{"compound": "SSe3Sn5Te", "space_group": "R3m", "system": "uniaxially strained by -0.75% along [0001]", "method": "SevenNet-l3i5 (machine-learned potential)", "remark": "without LO-TO splitting", "top optical phonon [cm-1]": 196}
{"compound": "strontium sulfide", "space_group": "R3m", "method": "DFT-PBEsol", "remark": "without LO-TO splitting", "top optical phonon [cm-1]": 259}
{"compound": "chalcopyrite ZnGeP2", "space_group": "I-42d", "system": "-0.5% biaxial strain in the (110) plane", "method": "DFT-r2SCAN", "remark": "without LO-TO splitting", "top optical phonon [cm-1]": 398, "lab value": "unstrained ZnGeP2 (I-42d): highest zone-centre phonon = 399 cm⁻¹ (optical phonon spectroscopy)"}
{"compound": "iron disilicide", "space_group": "P42/mnm", "method": "DFT-HSE06", "remark": "without LO-TO splitting", "top optical phonon [cm-1]": 532}
{"compound": "Nd3SiN", "space_group": "Pm-3m", "method": "MACE-MPA-0 (machine-learned potential)", "remark": "without LO-TO splitting", "top optical phonon [cm-1]": 294}
{"compound": "Ga4GeSb2Se", "space_group": "I-42m", "method": "DFT-r2SCAN", "remark": "without LO-TO splitting", "top optical phonon [cm-1]": 265}
{"compound": "AlAsIn2P2", "space_group": "I-4m2", "method": "SG4", "remark": "without LO-TO splitting", "top optical phonon [cm-1]": 399}
{"compound": "GeO6Sc2Zn", "space_group": "R-3", "method": "DFT-r2SCAN", "remark": "without LO-TO splitting", "top optical phonon [cm-1]": 706}
{"compound": "SSe2Sn4Te", "space_group": "C2/m", "system": "at the lattice parameters of Pb4SSe2Te", "method": "PET-OMAD-S (machine-learned potential)", "remark": "without LO-TO splitting", "top optical phonon [cm-1]": 146}
{"compound": "BeAg2TiS4", "space_group": "I-42m", "method": "DFT (LDA)", "remark": "without LO-TO splitting", "top optical phonon [cm-1]": 490}
{"compound": "Cd2HgBeS4", "space_group": "R3m", "method": "PET-OMat-S (machine-learned potential)", "remark": "without LO-TO splitting", "top optical phonon [cm-1]": 596}
{"compound": "GeSi6Sn3", "space_group": "R3m", "method": "DFT-PBEsol", "remark": "without LO-TO splitting", "top optical phonon [cm-1]": 454}
{"compound": "BrIPb", "space_group": "R-3m", "system": "ε_biax = +1% in the (0001) plane", "method": "HSE06+D3", "remark": "without LO-TO splitting", "top optical phonon [cm-1]": 128}
{"compound": "Sn9Si", "space_group": "R3m", "method": "DFT-r2SCAN", "remark": "without LO-TO splitting", "top optical phonon [cm-1]": 324}
{"compound": "BCu6Sn2", "space_group": "Fm-3m", "method": "HSE12", "remark": "without LO-TO splitting", "top optical phonon [cm-1]": 493}
{"compound": "FeIr2Rh", "space_group": "I-4m2", "system": "at 4 GPa", "method": "DFT-r2SCAN", "remark": "without LO-TO splitting", "top optical phonon [cm-1]": 221}